Computed values

HfO7Si2V (C2) (under an applied pressure of 1.5 GPa) was studied in PET-OMat-S (machine-learned potential) (remark: without LO-TO splitting), where its maximum zone-center phonon frequency (no LO-TO splitting) equals 1156 cm⁻¹.
Within PBEsol+D3(BJ), MgZnO2 (Pmmn) (remark: doubtful: it includes the strain energy of another functional's geometry) is found to have a ΔHf of -2.18 eV per atom.
Within r²SCAN, Hf3NO (R3m) (remark: doubtful: two programs disagree under PBEsol) is found to have a c of 23.26 Å.
MgO5Sn2Zn2 (R3m) was studied in SevenNet-l3i5 (machine-learned potential), where its volume per atom equals 14.8 Å^3/atom.
AgAlScY (F-43m) was studied in DFT-LDA, where its stiffness matrix element C44 equals 46.40 GPa, its VRH Poisson's ratio equals 0.345, its longitudinal wave velocity of the polycrystalline aggregate equals 4.780 km s⁻¹, its polycrystalline transverse sound velocity equals 2.323 km s⁻¹ and its θD from the mean sound velocity equals 282.9 K.
Within DD-RSH-CAM, HfS3 (P2_1/m) (uniaxially strained by +3% along [100]) is found to have a theoretical band gap of 2.17 eV. Measurements on unstrained HfS3 (P21/m) find a band gap of 1.95 eV.
Within mBEEF, Sc8Zr2ZnHg (I4/mmm) is found to have a DOS near EF (about ±0.4 eV) of 1.263 states/eV per atom.
As2GeMgO8 (C2/m) (at the lattice parameters of MgGeP2O8) was studied in HSE, where its theoretical band gap equals 4.40 eV.
BaGe2PdSi (I4mm) was studied in LAK (remark: doubtful: it includes the strain energy of another functional's geometry), where its ΔHf equals -0.39 eV per atom.
Al2LaZn2 (I4/mmm) was studied in r²SCAN, where its DOS near EF (about ±0.2 eV) equals 0.286 states/eV per atom, its unscreened plasma energy averaged over polarisation directions equals 4.848 eV, its ab-plane unscreened plasma frequency equals 5.246 eV, its intraband plasma frequency ωp (E ∥ c) equals 3.932 eV, its ρ × λ (directional average) equals 16.95 10⁻¹⁶ Ω m² and its ρλ perpendicular to the c-axis equals 15.27 10⁻¹⁶ Ω m².
Within HSE06+D3, Se2Te (C2) (remark: without LO-TO splitting) is found to have a maximum zone-center phonon frequency (no LO-TO splitting) of 237 cm⁻¹.
Hf2RuTi2 (R-3m) was studied in r²SCAN, where its lowest optical-branch frequency at the BZ center (negative for an imaginary mode) equals 120.4 cm⁻¹.
Within WC, PtB (C2/m) is found to have a DOS near EF (about ±0.4 eV) of 0.279 states/eV per atom.
PtSeBr2 (P21/m) was studied in r2SCAN+rVV10 (remark: without LO-TO splitting), where its maximum zone-center phonon frequency (no LO-TO splitting) equals 256 cm⁻¹.
Within r²SCAN, GeSi5 (I-4m2) is found to have an a of 3.874 Å, a c of 16.39 Å, a crystallographic density Dx of 2.876 g/cm3, a mean nearest-neighbour distance of 2.364 Å, a minimum distance from Si to its nearest neighbors of 2.358 Å and a maximum first-shell Si–neighbour separation r_max of 2.391 Å.
Within MACE-MPA-0 (machine-learned potential), Br2Cl4InLiRb2 (P-1) is found to have a ΔHf of -1.67 eV per atom.
Within CHGNet 0.3.0 (machine-learned potential), Al2BInN4 (P-42m) (ε_biax = +3% in the (001) plane) is found to have an energy relative to the unstrained structure of 11.58 meV/atom and an average in-plane normal stress (+ tensile, − compressive) of 5.746 GPa.
Within DFT-LDA, AlGeNi (P4/nmm) (remark: doubtful: it includes the strain energy of another functional's geometry) is found to have a ΔHf of -0.40 eV per atom.
Within GGA-PBEsol, ordered K0.2Na0.8Br (R-3m) (remark: without LO-TO splitting) is found to have a maximum zone-center phonon frequency (no LO-TO splitting) of 194 cm⁻¹.
Ta5W (P4/mmm) was studied in MS-PBEl, where its volume per atom equals 17.3 Å^3/atom.
Within HSE, NiRuW2 (P4/mmm) is found to have a ΔHf of 0.05 eV per atom.
Within WC, SbYZr (I4/mmm) is found to have a volume per atom of 24.6 Å^3/atom.
Within r²SCAN, La2Ru4ZnSn3 (P-4m2) is found to have a crystallographic density Dx of 8.602 g/cm3, a mean nearest-neighbour distance of 2.737 Å, an a of 4.574 Å, a c of 10.18 Å and a mean distance between the Sn site and its first-shell neighbors of 2.612 Å.
CoPt2Fe2 (I4mm) was studied in GGA-PBEsol, where its lowest optical-branch frequency at the BZ center (negative for an imaginary mode) equals 76.51 cm⁻¹.
ordered Mg0.2Cd0.8O (I-4) (uniaxially strained by -1.5% along [001]) was studied in GGA-PBEsol, where its volume per atom equals 15.1 Å^3/atom.
Within PBEsol on HSE06 bands with spin–orbit coupling, TeZn (R-3m) is found to have a spherically averaged electron mobility μn (300 K) of 338.9 cm² V⁻¹ s⁻¹, a basal-plane component of the electron mobility tensor at room temperature of 506.4 cm² V⁻¹ s⁻¹, an electron mobility (∥ c, 300 K) of 4.081 cm² V⁻¹ s⁻¹, a directionally averaged hole mobility at room temperature of 129.7 cm² V⁻¹ s⁻¹, a basal-plane hole mobility at room temperature of 85.66 cm² V⁻¹ s⁻¹ and a hole mobility μh along [001] at room temperature of 217.8 cm² V⁻¹ s⁻¹. In the lab, TeZn (F-43m) shows an electron mobility of 340 cm²/(V s) (298 K), a hole mobility of 0.01 m²/(V s), or 100 cm²/(V s) (300 K, p-type) and a hole mobility of 100 cm²/(V s) (298 K). In the lab, TeZn (phase not stated) shows an electron mobility of 340 cm²/(V s) (single crystal, n-type, strongly illuminated). In the lab, TeZn (zinc blende, F-43m) shows a hole mobility of 100 cm²/(V s) (approximate). In the lab, TeZn (zincblende, F-43m) shows an electron mobility of 340 cm²/(V s) (300 K, intrinsic).
Al3Pt4Sn5 (P-43m) was studied in r²SCAN (remark: doubtful), where its DOS near EF (about ±0.4 eV) equals 0.242 states/eV per atom and its E_mix (ref. PtSn2 and PtAl2, both Fm-3m) equals -3.734 meV/atom.
BaPdSi2 (R-3m) was studied in GGA-PBEsol, where its θD from the mean sound velocity equals 271.3 K.
Within DFT-LDA, BaBr6K2Mn (P-3m1) is found to have a largest atomic spin magnetic moment of 4.265 Bohr magnetons.
PbSnTi6 (Amm2) was studied in r2SCAN+SOC, where its ΔHf equals -0.23 eV per atom.
ordered Ga0.5Al0.5As (P2_1/m) was studied in r2SCAN-L, where its volume per atom equals 23.5 Å^3/atom.
Within rVV10, VZr2Se2S4 (C2/m) (remark: doubtful: the cell and its end members may not have kept one structure) is found to have an E_mix (ref. VZr2S6 and VZr2Se6, both P-31m) of 1.262 meV/atom.